DFT-r2SCAN predicts that ordered Al₀.₅In₀.₅AgO₂ (P-3m1, no. 164) (remark: without LO-TO splitting) has a highest phonon wavenumber at q = 0 (without LO–TO splitting) of 701 1/cm.
PET-OMAD-S (machine-learned potential) predicts that CuAu₃ (Pm-3m, no. 221) (-3% axial strain in the [111] direction) (remark: without LO-TO splitting) has a highest phonon wavenumber at q = 0 (without LO–TO splitting) of 173 1/cm.
DFT-PBEsol gives Ir₂SrAs₂ (I4/mmm, no. 139) (remark: without LO-TO splitting) a highest phonon wavenumber at q = 0 (without LO–TO splitting) of 265 1/cm.
DFT-PBEsol gives Al₃NiTi₂ (R-3m, no. 166) (remark: without LO-TO splitting) a highest phonon wavenumber at q = 0 (without LO–TO splitting) of 541 1/cm.
PET-MAD-S 1.6+D3(BJ) (machine-learned potential) predicts that Ba2PbSnO6 (C2/m) (remark: without LO-TO splitting) has a highest phonon wavenumber at q = 0 (without LO–TO splitting) of 704 1/cm.
DFT-r2SCAN gives MgSrSb (I4/mmm, no. 139) (constrained to the CaMgSb lattice) (remark: without LO-TO splitting) a highest phonon wavenumber at q = 0 (without LO–TO splitting) of 262 1/cm.
DFT-HSE06 predicts that Cu₄LiRh (F-43m, no. 216) (remark: without LO-TO splitting) has a highest phonon wavenumber at q = 0 (without LO–TO splitting) of 361 1/cm.
SevenNet-0 (machine-learned potential) gives Ag5In (P-62m) (remark: without LO-TO splitting) a highest phonon wavenumber at q = 0 (without LO–TO splitting) of 143 1/cm.
DFT-PBEsol gives Ti₂HfZn₃N₆ (C2/m, no. 12) (remark: without LO-TO splitting) a highest phonon wavenumber at q = 0 (without LO–TO splitting) of 665 1/cm.
DFT-r2SCAN gives CdAg₂Se₄ (I4₁/a, no. 88) (at 4 GPa) (remark: doubtful: the cell's symmetry or starting geometry may have kept it from a lower structure; without LO-TO splitting) a highest phonon wavenumber at q = 0 (without LO–TO splitting) of 256 1/cm.
DFT-r2SCAN gives GaPd (Pm-3m, no. 221) (remark: without LO-TO splitting) a highest phonon wavenumber at q = 0 (without LO–TO splitting) of 149 1/cm.
PET-OMat-S (machine-learned potential) predicts that ZrIrZnIn (F-43m) (-1% uniaxial strain along [110]) (remark: without LO-TO splitting) has a highest phonon wavenumber at q = 0 (without LO–TO splitting) of 188 1/cm.
DFT-PBEsol predicts that pseudobrookite-type TiAl₂O₅ (-2% axial strain in the [001] direction) (remark: without LO-TO splitting) has a highest phonon wavenumber at q = 0 (without LO–TO splitting) of 881 1/cm.
DFT-PBEsol predicts that ordered Rb₀.₅Na₀.₅CuSe (P-3m1, no. 164) (remark: without LO-TO splitting) has a highest phonon wavenumber at q = 0 (without LO–TO splitting) of 201 1/cm.
DFT (LDA) predicts that Sb₂Te₃ (I4₁md, no. 109) (remark: without LO-TO splitting) has a highest phonon wavenumber at q = 0 (without LO–TO splitting) of 166 1/cm. Measurements on Sb2Te3 (rhombohedral, R-3m) find a highest zone-centre phonon of 165 cm⁻¹ (Raman spectroscopy).
DFT-HSE06 predicts that ScGe (Cmcm) (+1.6% biaxial strain in the (001) plane) (remark: without LO-TO splitting) has a highest phonon wavenumber at q = 0 (without LO–TO splitting) of 265 1/cm.
DFT-r2SCAN predicts that ordered NbNiSi₀.₂₅Ge₀.₇₅ (I4mm, no. 107) (-0.75% axial strain in the [110] direction) (remark: without LO-TO splitting) has a highest phonon wavenumber at q = 0 (without LO–TO splitting) of 399 1/cm.
DFT-r2SCAN gives Mn (R-3m, no. 166) (+1% (0001) biaxial strain) (remark: without LO-TO splitting) a highest phonon wavenumber at q = 0 (without LO–TO splitting) of 288 1/cm.
DFT-HSE06 predicts that ordered LiCl₀.₇₅Br₀.₂₅ (Pm-3m, no. 221) (remark: without LO-TO splitting) has a highest phonon wavenumber at q = 0 (without LO–TO splitting) of 280 1/cm.
DFT-r2SCAN predicts that CoAl4 (R-3m) (remark: without LO-TO splitting) has a highest phonon wavenumber at q = 0 (without LO–TO splitting) of 353 1/cm.
DFT-PBEsol predicts that Zn₅HgCdSe₇ (R3m, no. 160) (remark: without LO-TO splitting) has a highest phonon wavenumber at q = 0 (without LO–TO splitting) of 237 1/cm.
DFT-r2SCAN predicts that AgYPbS₂Se (Cmcm, no. 63) (remark: without LO-TO splitting) has a highest phonon wavenumber at q = 0 (without LO–TO splitting) of 271 1/cm.
DFT-HSE06 predicts that YNi2GeAs (I4mm) (remark: without LO-TO splitting) has a highest phonon wavenumber at q = 0 (without LO–TO splitting) of 263 1/cm.
DFT-PBEsol predicts that AgCuGa2O4 (P-6m2) (-3.6% biaxial strain in the (0001) plane, other dimensions held) (remark: without LO-TO splitting) has a highest phonon wavenumber at q = 0 (without LO–TO splitting) of 773 1/cm.
SevenNet-0 (machine-learned potential) gives GaFe₂Y₂ (Immm, no. 71) (remark: doubtful: it relaxed to a cell whose proportions differ from the given one's by over 8%; without LO-TO splitting) a highest phonon wavenumber at q = 0 (without LO–TO splitting) of 211 1/cm.
SevenNet-l3i5 (machine-learned potential) gives PbSc2RuO6 (R3) (+2% biaxial strain in the (0001) plane) (remark: without LO-TO splitting) a highest phonon wavenumber at q = 0 (without LO–TO splitting) of 565 1/cm.
DFT-r2SCAN gives AlCuNiSc (F-43m, no. 216) (remark: without LO-TO splitting) a highest phonon wavenumber at q = 0 (without LO–TO splitting) of 303 1/cm.
DFT-r2SCAN gives SnLaKF₆ (P3, no. 143) (remark: without LO-TO splitting) a highest phonon wavenumber at q = 0 (without LO–TO splitting) of 395 1/cm.
DFT-HSE06 gives InCaO₂Br (C2/m, no. 12) (remark: without LO-TO splitting) a highest phonon wavenumber at q = 0 (without LO–TO splitting) of 576 1/cm.
DFT (LDA) gives HgCN2 (R-3m) (remark: without LO-TO splitting) a highest phonon wavenumber at q = 0 (without LO–TO splitting) of 1999 1/cm.
DFT-PBEsol gives InCu₄Lu (F-43m, no. 216) (+1.2% (001) biaxial strain) (remark: without LO-TO splitting) a highest phonon wavenumber at q = 0 (without LO–TO splitting) of 282 1/cm.
DFT-PBEsol predicts that Mo2Ru4IrAl (R-3m) (remark: without LO-TO splitting) has a highest phonon wavenumber at q = 0 (without LO–TO splitting) of 467 1/cm.